Sr2AlHF6 in Pnma was studied in DD-RSH-CAM, where its calculated E_g (DD-RSH-CAM) equals 8.75 eV.
Within DD-RSH-CAM, RbScO2 in P63/mmc is found to have a calculated E_g (DD-RSH-CAM) of 6.63 eV.
Ba2OTe in P4/nmm was studied in DD-RSH-CAM, where its calculated E_g (DD-RSH-CAM) equals 3.24 eV. When Ba2OTe (P4/nmm) is measured, the band gap is 2.93 eV (single crystal, optical absorption edge).
Within DD-RSH-CAM, Ge7Se12Cl4 in P-4 is found to have a calculated E_g (DD-RSH-CAM) of 3.12 eV.
Within DD-RSH-CAM, Mg8SbP3N12 in Cm is found to have a calculated E_g (DD-RSH-CAM) of 4.83 eV.
La4Nd2O9 in P-3m1 was studied in DD-RSH-CAM (remark: 4f levels left out), where its calculated E_g (DD-RSH-CAM) equals 6.36 eV.
PbF3 in Pmn21 was studied in DD-RSH-CAM, where its calculated E_g (DD-RSH-CAM) equals 4.81 eV.
Within DD-RSH-CAM, SrPtO3 in Pbca is found to have a calculated E_g (DD-RSH-CAM) of 5.07 eV.